DFT results

LaCoGa5 in P4/mmm / HSE06 hybrid DFT / density of states N(E) averaged over approximately EF ± 0.2 eV 0.277 states/eV per atom
Ag2Ni3As in #166 / r2SCAN meta-GGA / density of states N(E) averaged over approximately EF ± 0.2 eV 0.636 states/eV per atom / directionally averaged bare plasma frequency 3.714 eV / ab-plane unscreened plasma frequency 3.538 eV / intraband plasma energy for polarisation parallel to the c axis 4.045 eV / ⟨ρλ⟩ (orientational average) 12.76 10⁻¹⁶ Ω m² / ρ0λ within the basal plane 12.76 10⁻¹⁶ Ω m²
YHfRuAg in #99 / DFT (PBEsol) / density of states N(E) averaged over approximately EF ± 0.2 eV 0.702 states/eV per atom / average vF 4.078 10⁵ m/s / Hill shear modulus 44.27 GPa / Hill-averaged Young's modulus 118.0 GPa / stiffness matrix element C11 194.8 GPa / stiffness matrix element C12 79.89 GPa
YRhC2 in #38 / HISS / density of states N(E) averaged over approximately EF ± 0.2 eV 0.121 states/eV per atom
MnLi5 in #65 / PBEsol+SOC (remark: not the ground state) / density of states N(E) averaged over approximately EF ± 0.2 eV 0.704 states/eV per atom / maximum local spin moment 4.079 μB / largest orbital moment magnitude on any atom 0.028 μB
V6PtZn in #200 / DFT-LDA / density of states N(E) averaged over approximately EF ± 0.2 eV 1.344 states/eV per atom
InAl2 in #12 / rMS-RPBEl / density of states N(E) averaged over approximately EF ± 0.2 eV 0.444 states/eV per atom / average vF 11.27 10⁵ m/s
SrLaIr4Ge4 in #65 / LDA+U / density of states N(E) averaged over approximately EF ± 0.2 eV 0.358 states/eV per atom
SrCu2In2 in I4/mmm, on the lattice of SrIr2In2 / HSEsol / density of states N(E) averaged over approximately EF ± 0.2 eV 0.396 states/eV per atom
Ti3MoCN in #44 / DFT (PBEsol) / density of states N(E) averaged over approximately EF ± 0.2 eV 0.486 states/eV per atom / Hill shear modulus 105.8 GPa / Hill-averaged Young's modulus 269.4 GPa / directionally averaged bare plasma frequency 3.270 eV / ⟨ρλ⟩ (orientational average) 16.24 10⁻¹⁶ Ω m² / νH 0.273
MnIrCoGe in #216, at 12 GPa / WC / density of states N(E) averaged over approximately EF ± 0.2 eV 0.263 states/eV per atom / average vF 5.759 10⁵ m/s / spin polarization P close to the Fermi level 95.97 % / maximum local spin moment 3.212 μB
ScZrV2Bi2 in I4mm, on the lattice of ScZrV2Sb2 / DFT (PBEsol) / density of states N(E) averaged over approximately EF ± 0.2 eV 0.564 states/eV per atom
V2Ru3Cu in P4/mmm / AM05 / density of states N(E) averaged over approximately EF ± 0.2 eV 0.507 states/eV per atom
delta′-NbN in #194, +0.5% biaxial strain in the (11-20) plane / mBEEF / density of states N(E) averaged over approximately EF ± 0.2 eV 0.191 states/eV per atom / average vF 4.468 10⁵ m/s / ΔE vs. the undeformed cell 2.770 meV per atom / mean in-plane stress σ∥ (positive = tensile) 3.412 GPa
Hf2Nb2CN3 in #25 / WC / density of states N(E) averaged over approximately EF ± 0.2 eV 0.326 states/eV per atom
Heusler ScCo2Sn, -1.5% biaxial strain in the (001) plane / HSE06 hybrid DFT / density of states N(E) averaged over approximately EF ± 0.2 eV 0.501 states/eV per atom / spin polarization P close to the Fermi level -57.25 % / maximum local spin moment 1.789 μB; vs measured: unstrained ScCo2Sn (Fm-3m): ordered moment = 0.55 μB (for Co, magnetization at 5 K)